compound & space group & theory & cell volume per atom [Å³ per atom] & expt. \\
\hline
tetragonal Nb$_{5}$Ge$_{3}$ & - & DFT-PBEsol & 16 & - \\
orthorhombic perovskite BaZrS$_{3}$ & - & r2SCAN+rVV10 & 25 & - \\
CuAl2-type FeGe$_{2}$ & - & r2SCAN+D3 & 14 & - \\
orthorhombic Ba$_{5}$(BO$_{3}$)$_{3}$F & No. 62 & vdW-DF2 & 17 & volume 16.12 Å³/atom (293 K, diffraction) \\
α-Sn & No. 227 & HSE06+D3 & 34 & volume 34.19 Å³/atom (diffraction) \\
AlO(OH) & Pmn21 & r2SCAN+D4 & 7 & volume 7.05 Å³/atom (diffraction) \\
Ir3Ge7-type Mo$_{3}$Sb$_{7}$ & - & optB88-vdW & 23 & - \\
α-BiB$_{3}$O$_{6}$ & No. 5 & DFT-r2SCAN & 11 & volume 11.13 Å³/atom (diffraction) \\